First-principles data

| Crystal | Space group | Method | Volume per atom [Å³ per atom] | lab value |
|---|---|---|---|---|
| BaYSe2F | P4/mmm | r2SCAN+rVV10 | 26.8 | - |
| ScRhAu4 | C2/m | r2SCAN meta-GGA | 17.0 | - |
| Ti3CrRu4 intermetallic | P4/mmm, no. 123 | r2SCAN meta-GGA | 14.2 | - |
| Pb3Ga10GeO20 | C2/m, no. 12 | r2SCAN meta-GGA | 13.0 | volume 12.95 Å³/atom (diffraction) |
| La2PN | P2/c, no. 13 | r2SCAN meta-GGA | 24.6 | - |
| Na3ScSi2O7 | Pnma, no. 62 | r2SCAN meta-GGA | 12.5 | volume 12.60 Å³/atom (diffraction) |
| BaPbIn2I6 (barium lead indium iodide) | R3, no. 146 | r2SCAN+rVV10 | 47.3 | - |
| ScHfSnC (scandium hafnium tin carbide) | P63mc, no. 186 | r2SCAN meta-GGA | 17.7 | - |
| Co3(SeO3)3·H2O | P-1, no. 2 | r2SCAN+U | 12.8 | volume 12.70 Å³/atom (diffraction) |
| Ba2Pd6BiSb (barium palladium bismuth antimonide) | C2/m, no. 12 | r2SCAN+rVV10 | 24.1 | - |
| CaNiPuS3 (calcium nickel plutonium sulfide) | Cmcm, no. 63 | r2SCAN meta-GGA | 20.4 | - |
| SrAu3Be intermetallic | P4/nmm, no. 129 | r2SCAN meta-GGA | 20.0 | - |
| Ta7Cr intermetallic | R-3m, no. 166 | r2SCAN meta-GGA | 17.5 | - |
| ScTaN2 | R3m | r2SCAN meta-GGA | 10.9 | - |
| AgAu14Sn | P4/mmm | r2SCAN meta-GGA | 17.8 | - |
| K2ThI2Br4 | I4/mmm, no. 139 | r2SCAN+rVV10 | 39.3 | - |